Computed values

CsRbB₂C₁₄ [No. 8]
functional: PBEsol
cell parameter a: 10.10 Å
lattice constant b: 11.54 Å
unit cell dimension c: 5.057 Å

ZnGeN2 [R3m]
functional: PBE
cell parameter a: 3.221 Å
unit cell dimension c: 15.97 Å

ordered Hf₀.₅Ti₀.₅Se₂, substitutional antimony impurity at the hafnium site in a sheet, 1 in 6
functional: r2SCAN
cell parameter a: 3.688 Å
lattice constant b: 6.393 Å
geometric thickness (center to center of the outermost atoms): 3.126 Å
average distance from the impurity site to the 6 nearest atoms: 2.727 Å
areal strain based on area per atom: 0.695 %

GaAl₅As₆ [No. 8]
functional: r2SCAN
cell parameter a: 14.88 Å
lattice constant b: 4.005 Å
unit cell dimension c: 9.562 Å

TaSiC₂ [No. 156], substitutional aluminum impurity at the silicon site (site 3 of 3), 1 in 9
functional: PBEsol
cell parameter a: 3.242 Å
unit cell dimension c: 16.17 Å
average distance from the impurity site to the 4 nearest atoms: 2.045 Å
ΔV/V (per-atom volumes): 0.835 %

BaTaO₃ [No. 221]
functional: PBEsol
cell parameter a: 4.070 Å
volumetric mass density: 9.020 g/cc
average nearest-neighbor distance ⟨d_NN⟩: 2.204 Å
average distance from Ta to its 6 nearest neighbors: 2.035 Å

diindium trisulfide (In₂S₃) [No. 167], substitutional cadmium impurity at the indium site, 12.5% Cd
functional: LDA
cell parameter a: 6.520 Å
unit cell dimension c: 17.52 Å
average distance from the impurity site to the 6 nearest atoms: 2.636 Å
ΔV/V (per-atom volumes): 0.112 %

K₂PdC₂ [No. 164]
functional: PBE
cell parameter a: 5.196 Å
unit cell dimension c: 5.277 Å
lab value: a = 5.076 Å (4 K, neutron powder diffraction)